TaNi2Ag (P4/mmm)
functional: vdW-DF2
average DOS within approximately ±0.2 eV of the Fermi level: 0.955 states/eV per atom
mean Fermi speed: 2.478 10⁵ m/s

Hf2PbN (P63/mmc)
functional: TM
average DOS within approximately ±0.2 eV of the Fermi level: 0.396 states/eV per atom

Ta2CrIr (P4/mmm), -3.6% biaxial strain in the (001) plane, other dimensions held
functional: DFT (LDA)
average DOS within approximately ±0.2 eV of the Fermi level: 0.542 states/eV per atom
mean Fermi speed: 4.257 10⁵ m/s
E_strain: 74.72 meV/atom
mean in-plane normal stress in the tension-positive convention: -24.48 GPa

ZrIr2Zn (P4/mmm), +0.75% biaxial strain in the (110) plane
functional: hybrid DFT (HSE06)
average DOS within approximately ±0.2 eV of the Fermi level: 0.166 states/eV per atom
mean Fermi speed: 5.597 10⁵ m/s
E_strain: 2.296 meV/atom
mean in-plane normal stress in the tension-positive convention: 3.030 GPa

Hf3ZrCN3 (Pmmm)
functional: DFT (LDA)
average DOS within approximately ±0.2 eV of the Fermi level: 0.287 states/eV per atom

Sr2CuZn (R3m, no. 160), uniaxially strained by +3.6% along [11-20], zero transverse strain
functional: vdW-DF3-opt2
average DOS within approximately ±0.2 eV of the Fermi level: 0.681 states/eV per atom
mean Fermi speed: 4.999 10⁵ m/s

La2AgCu (Amm2, no. 38)
functional: DFT-PBEsol
average DOS within approximately ±0.2 eV of the Fermi level: 0.949 states/eV per atom
mean Fermi speed: 2.728 10⁵ m/s
G_VRH: 12.10 GPa
isotropic Young's modulus in the Voigt–Reuss–Hill (VRH) scheme: 33.71 GPa
ν (Hill average): 0.393
aggregate compressional wave velocity V_P: 3.067 km/s

CaIr2SiPb (I4mm)
functional: HSE12s
average DOS within approximately ±0.2 eV of the Fermi level: 0.216 states/eV per atom
G_VRH: 63.58 GPa
isotropic Young's modulus in the Voigt–Reuss–Hill (VRH) scheme: 158.6 GPa
single-crystal elastic constant C11: 221.6 GPa
single-crystal elastic constant C12: 76.11 GPa
single-crystal elastic constant C13: 63.26 GPa

LuZrCu2Ga2 (P-6m2, no. 187)
functional: WC
average DOS within approximately ±0.2 eV of the Fermi level: 0.717 states/eV per atom

Cu2CdSnSTe3 (Cm, no. 8)
functional: DFT-PBEsol
average DOS within approximately ±0.2 eV of the Fermi level: 0.055 states/eV per atom
G_VRH: 20.58 GPa
isotropic Young's modulus in the Voigt–Reuss–Hill (VRH) scheme: 54.99 GPa
ν (Hill average): 0.336
aggregate compressional wave velocity V_P: 3.742 km/s
S-wave velocity of the polycrystalline material: 1.861 km/s

Sr2IrNi2 (Immm, no. 71)
functional: DFT (r2SCAN)
average DOS within approximately ±0.2 eV of the Fermi level: 0.618 states/eV per atom
free-carrier plasma energy averaged over all directions: 3.538 eV
direction-averaged ρλ: 18.80 10⁻¹⁶ Ω m²

L12 Ag3Mg (Pm-3m)
functional: rev-vdW-DF2
average DOS within approximately ±0.2 eV of the Fermi level: 0.291 states/eV per atom

orthorhombic Cu2GeSe3
functional: mBEEF
average DOS within approximately ±0.2 eV of the Fermi level: 0.120 states/eV per atom

InAlBSb3 (Cm, no. 8)
functional: DFT-PBEsol
average DOS within approximately ±0.2 eV of the Fermi level: 0.045 states/eV per atom
G_VRH: 32.65 GPa
isotropic Young's modulus in the Voigt–Reuss–Hill (VRH) scheme: 82.82 GPa
ν (Hill average): 0.268
empirically estimated Vickers hardness: 4.931 GPa
aggregate compressional wave velocity V_P: 4.360 km/s

CdSn3O4 (Amm2), +1% biaxial strain in the (001) plane
functional: rVV10
average DOS within approximately ±0.2 eV of the Fermi level: 0.038 states/eV per atom
E_strain: 1.312 meV/atom
mean in-plane normal stress in the tension-positive convention: 1.135 GPa

InAuSb2 (P3m1, no. 156)
functional: DFT (LDA)
average DOS within approximately ±0.2 eV of the Fermi level: 0.522 states/eV per atom
mean Fermi speed: 6.597 10⁵ m/s

SrAgGa2Sn (Imm2)
functional: DFT (r2SCAN)
average DOS within approximately ±0.2 eV of the Fermi level: 0.296 states/eV per atom
free-carrier plasma energy averaged over all directions: 5.086 eV
direction-averaged ρλ: 18.31 10⁻¹⁶ Ω m²

ScZrTi2P2 (I4mm, no. 107)
functional: hybrid DFT (HSE06)
average DOS within approximately ±0.2 eV of the Fermi level: 0.481 states/eV per atom

Y3Fe2Hg (P4/mmm)
functional: HISS
remark: not the ground state
average DOS within approximately ±0.2 eV of the Fermi level: 0.418 states/eV per atom
spin polarization around the Fermi energy: 14.08 %
highest spin magnetic moment among all atomic sites: 3.521 μB

Ti2Ag (I4/mmm, no. 139), -0.5% axial strain in the [001] direction
functional: LAK
average DOS within approximately ±0.2 eV of the Fermi level: 0.573 states/eV per atom
mean Fermi speed: 3.804 10⁵ m/s

Hf2NiAu (P4mm, no. 99), constrained to the Ti2NiAu lattice
functional: DFT-PBEsol
average DOS within approximately ±0.2 eV of the Fermi level: 0.517 states/eV per atom
mean Fermi speed: 4.427 10⁵ m/s
free-carrier plasma energy averaged over all directions: 4.587 eV
Drude ħω_p (ab-plane component): 4.724 eV
Drude ħω_p (c-axis component): 4.299 eV
direction-averaged ρλ: 12.10 10⁻¹⁶ Ω m²

MoNiRu (P-6m2, no. 187)
functional: LDA (VWN)
average DOS within approximately ±0.2 eV of the Fermi level: 1.476 states/eV per atom
mean Fermi speed: 2.866 10⁵ m/s

Pt5GaP (P4/mmm, no. 123), -1.5% axial strain in the [110] direction
functional: rev-vdW-DF2
average DOS within approximately ±0.2 eV of the Fermi level: 0.187 states/eV per atom
E_strain: 3.693 meV/atom
applied uniaxial stress (σ > 0 for tension): -4.920 GPa

face-centered cubic Pd
functional: DFT (LDA)
average DOS within approximately ±0.2 eV of the Fermi level: 2.138 states/eV per atom
mean Fermi speed: 3.092 10⁵ m/s
G_VRH: 61.91 GPa
isotropic Young's modulus in the Voigt–Reuss–Hill (VRH) scheme: 170.3 GPa
single-crystal elastic constant C11: 274.3 GPa
single-crystal elastic constant C12: 204.8 GPa
observed: shear modulus = 44 GPa (fcc), Young's modulus = 123 GPa (polycrystal, 293 K), C11 = 234.1 GPa (0 K, low-temperature limit), C12 = 177.1 GPa (single crystal, 293 K, ultrasonic)